DFT results

orthorhombic Nb3B4 in Immm, #71, uniaxially strained by +3.6% along [100] by PET-OMat-S (machine-learned potential) → energy relative to the unstrained cell 18.68 meV/atom, uniaxial stress, positive in tension 14.98 GPa
monoclinic V2Bi5O12 in C2/m, #12, spins antiparallel between neighbouring (110) planes by HSE12s → largest spin moment on one atom 1.016 μB
monoclinic Li2GaMnSe4 in P2/m, #10, spins antiparallel between neighbouring (010) planes by r2SCAN (remark: doubtful: it includes the strain energy of another functional's geometry) → energy relative to the ferromagnetic start 145.0 meV per Mn atom
AlPb2NbO6 in Amm2 by PBEsol (remark: without LO-TO splitting) → top optical phonon 714 cm-1
trigonal AlSiSb in P3m1, #156 by M06-2X → calculated smallest direct gap 2.503 eV
hexagonal CsTiI3 in P6_3/mmc, #194 by LDA → density of states within about 0.2 eV of the Fermi level 0.775 states/eV per atom, spin polarisation near the Fermi level 82.15 %, largest spin moment on one atom 1.157 μB
trigonal ZrSn3Se6Te2 in P3m1, #156, at the lattice parameters of ZrPt3Se6Te2 by r2SCAN+rVV10 → density of states within about 0.4 eV of the Fermi level 0.219 states/eV per atom
hexagonal Ba3Ti2O3S4 in P6_3, #173 by PBEsol → volume 22 Å³/atom
Na3Ca3Sb2Bi in P-62m by SCAN+rVV10 → hole mass (harmonic mean over directions) 0.304 m_e
monoclinic Ag2Li2TiS4 in C2, #5 by r2SCAN (remark: doubtful: it includes the strain energy of another functional's geometry) → energy relative to the I-42m order -21.52 meV/atom
trigonal FrKNaSb in P-3m1, #164 by PBEsol → shear modulus (Hill average) 7.46 GPa, Young's modulus (Hill average) 18.40 GPa, elastic constant C11 27.71 GPa, elastic constant C12 8.71 GPa, elastic constant C13 7.69 GPa
Co3CuAl4 in P4/mmm by PBEsol → energy of formation -0.5 eV/atom
monoclinic Zr4RuSi4 in C2/m, #12, [010]–[001] shear strain: +3.6% by PBEsol → density of states within about 0.2 eV of the Fermi level 0.484 states/eV per atom, energy relative to the unstrained cell 10.36 meV/atom, shear stress 5.477 GPa
cubic Ne in Im-3m, #229 by HSEsol (remark: doubtful) → hole mass (harmonic mean over directions) 6.026 m_e
monoclinic Pb3Be3S2Se4 in Cm, #8, uniaxially strained by -0.75% along [010] by GLLB-SC → calculated smallest direct gap 2.457 eV
trigonal Cd3Hg2ZnSe6 in P3m1, #156 by r2SCAN (remark: without LO-TO splitting) → top optical phonon 220 cm-1
trigonal La6Mn2InGaS14 in P3, #143, spins antiparallel between neighbouring (0001) planes by r2SCAN → calculated band gap 2.1 eV
orthorhombic Ag2GaSbSe4 in Cmme, #67, at the lattice parameters of Ag2InSbSe4 by r2SCAN → density of states within about 0.4 eV of the Fermi level 0.236 states/eV per atom
AlAgF6 in R-3, on the lattice of RhAgF6 by WC (remark: doubtful: a missing or small moment may come from starting with too little spin, or none) → density of states within about 0.2 eV of the Fermi level 1.300 states/eV per atom
hexagonal Mn3Ge in P6_3/mmc, #194 by PBEsol → volume 11 Å³/atom
Pd2Si in P-62m, -2% biaxial strain in the (11-20) plane by HSE06 → volume 14 Å³/atom; vs measured: unstrained Pd2Si (P-62m): volume = 13.94 Å³/atom (diffraction)
tetragonal InAlPSb in P-4m2, #115 by PET-OMAD-S (machine-learned potential) → elastic constant C44 34.49 GPa, Poisson's ratio (Hill average) 0.297, Vickers hardness (empirical estimate) 4.076 GPa, longitudinal speed of sound in a polycrystal 4.537 km/s, transverse speed of sound in a polycrystal 2.438 km/s, elastic Debye temperature 270.4 K
AgScSe2 in P3m1 by PET-MAD-S 1.6 (machine-learned potential) → shear modulus (Hill average) 14.12 GPa, Young's modulus (Hill average) 39.35 GPa, elastic constant C11 91.89 GPa, elastic constant C12 40.82 GPa, elastic constant C13 47.67 GPa, elastic constant C33 101.0 GPa
orthorhombic MgInBr3 in Pnma, #62 by r2SCAN → lattice constant a 9.604 Å, lattice constant b 3.949 Å, lattice constant c 15.47 Å, density 4.288 g/cm³, mean distance to the nearest neighbour 2.747 Å; vs measured: a = 9.44, b = 3.954, c = 15.374 Å (diffraction, on the paper's own axes)
rhombohedral CoSnBr6 in R-3, #148 by r2SCAN → energy of formation -0.8 eV/atom
triclinic RuTeCl in P1, #1 by HSE06 (remark: doubtful: the cells may differ in a second way, such as a distortion that only some of them made, so their differences needn't come from the stated change) → calculated band gap 0.5 eV
K3TaSeTe3 in R3m, +1% uniaxial strain along [0001], other dimensions held by revM11 → calculated band gap 6.3 eV
triclinic C4H12F4O2Se2Sn2 in P-1, #2, uniaxially strained by +1.2% along [100] by ωB97X → calculated band gap 9.2 eV
trigonal MgLaCu2Sb2 in P-3m1, #164 by LDA → density of states within about 0.2 eV of the Fermi level 0.356 states/eV per atom
triclinic CrFe2S4 in P-1, #2 by SevenNet-0 (machine-learned potential) → energy of formation -0.5 eV/atom
orthorhombic CoNi2Cu2 in Imm2, #44 by r2SCAN → density of states within about 0.2 eV of the Fermi level 0.681 states/eV per atom, spin polarisation near the Fermi level -52.75 %, largest spin moment on one atom 1.958 μB
USSe in Pnma, +1.5% uniaxial strain along [100], other dimensions held by PBEsol → net moment 0.7 μB/atom; vs measured: unstrained USSe (PbCl2 type, Pnma): saturation moment per atom = 0.333 μB